First-principles data

At the PET-OMAD-S (machine-learned potential) level, Sn2RbCsO3 (space group R-3m) (-2.4% biaxial strain in the (10-10) plane, other dimensions held) (remark: without LO-TO splitting) shows a maximum zone-center phonon frequency (no LO-TO splitting) of 681 cm^-1.
In experiments on YTaO4 (C2/c) at ambient pressure, the optical gap is 5.0 eV (single crystal, absorption edge from Tauc plots of polarized transmittance). According to DFT-r2SCAN, M-type yttrium tantalate (at 3 GPa) has a computed energy band gap of 4.66 eV.